Calculated properties

- WS2 (P63/mmc), on the lattice of WSe2: HSE06@PBE theoretical energy band gap 1.09 eV; vs observed: unstrained WS2 (2H, P63/mmc): band gap 1.4 eV (bulk, indirect)
- trigonal ScCu$_{2}$GaO$_{4}$ (P$\bar{3}$m1, #164), -1.5% (0001) biaxial strain: DFT (PBEsol) strain energy per atom 4.482 meV atom⁻¹, average in-plane stress (σ$_{xx}$ + σ$_{yy}$)/2 (tensile > 0) -3.848 GPa
- NaBiS2 (I41/amd), +2% biaxial strain in the (001) plane: DFT (PBEsol) strain component in the direction normal to (001) -0.766 %
- monoclinic Ga$_{3}$InO$_{6}$ (Cm, #8), at 4 gigapascals: GFN1-xTB (tight binding) mean atomic volume 11.9 Å^3/atom
- trigonal GaIn$_{2}$AsSb$_{2}$ (P3m1, #156): DFT (LDA) mean atomic volume 29.3 Å^3/atom
- γ-lithium orthovanadate, under uniaxial strain of +3% in the [001] direction, other dimensions fixed: B3LYP theoretical energy band gap 5.73 eV; vs observed: unstrained Li3VO4 (Pmn21): optical gap 3.87 eV (single crystal, UV-visible transmission edge)
- hexagonal Laves phase zirconium dialuminide, at 4.5 gigapascals: LDA (VWN) theoretical energy band gap 0.00 eV; vs observed: ZrAl2 (P63/mmc) at ambient pressure: band gap 0 eV (a metal, no gap)
- rhombohedral Ga$_{2}$TeSe (R3m, #160): PBE+D3(BJ) C$_{33}$ 35.93 GPa, C$_{44}$ 10.35 GPa, isotropic Poisson ratio (VRH) 0.250
- BeZn3Te4 (Cm), +3% uniaxial strain along [001]: MACE-MPA-0 (machine-learned potential) mean atomic volume 28.3 Å^3/atom
- cubic manganese(II) sulfide (Fm$\bar{3}$m, #225): DFT (PBEsol) (remark: not the ground state) mean atomic volume 15.3 Å^3/atom; vs observed: volume 17.82 Å³/atom (diffraction)
- HfZrC2 (R-3m), -1.2% biaxial strain in the (0001) plane: SevenNet-0 (machine-learned potential) strain energy per atom 5.231 meV atom⁻¹, average in-plane stress (σ$_{xx}$ + σ$_{yy}$)/2 (tensile > 0) -5.492 GPa
- hexagonal hafnium mononitride (P6$_{3}$/mmc, #194), uniaxial strain ε = -1.6% along [0001]: DFT (r2SCAN) minimum optical phonon frequency ω$_{min}$ at the Γ point (imaginary modes negative) 144.8 cm-1